[HSE] Cu3AsSe2S2 in C2: computed electronic band gap = 0.29 eV
[r2SCAN0] Sr4HfO6 in R-3c, no. 167: computed electronic band gap = 6.48 eV
[GGA-PBEsol] Pd7B3 in P63mc, no. 186: computed electronic band gap = 0.00 eV
[HSE] defect chalcopyrite zinc gallium selenide: computed electronic band gap = 2.56 eV [experiment: band gap = 2.2 eV (defect chalcopyrite, 298 K, approximate)]
[HSE] Mg2In2Te5 in P-3m1: computed electronic band gap = 1.12 eV
[r2SCAN+rVV10] Zr4AsTe5 in Cm, no. 8: computed electronic band gap = 0.00 eV
[r²SCAN] CaLaFeCrO6 in Pc, no. 7: computed electronic band gap = 0.51 eV
[HSE] AgGaP2S6 in C2, no. 5: computed electronic band gap = 2.01 eV
[DD-r2SCANH] alpha-silicon nitride: computed electronic band gap = 7.29 eV [experiment: optical gap = 5.6 eV (powder, diffuse reflectance edge)]
[HSE] Cu2HgSnTe4 in I-4, no. 82: computed electronic band gap = 0.35 eV
[r2SCAN+rVV10] 1T-tantalum ditelluride in P-3m1, no. 164: computed electronic band gap = 0.00 eV [experiment: TaTe2 (C2/m): band gap = 0 eV (metallic, no gap)]
[an optimally tuned hybrid with spin-orbit coupling] Ba3Ti2O7 in Fmm2, no. 42: computed electronic band gap = 4.37 eV
[r²SCAN] FeCo3Al2 in P4/mmm, no. 123: computed electronic band gap = 0.00 eV
[HSE] NbON (niobium oxynitride) in I41md, no. 109: computed electronic band gap = 2.07 eV [experiment: NbON (P21/c): optical gap = 2.1 eV (at an unstated temperature, on a film)]
[r2SCAN+U] CaCo4O8 in C2/m: computed electronic band gap = 1.46 eV
[HSE] Zn2Sn2Sb3P in C2: computed electronic band gap = 0.64 eV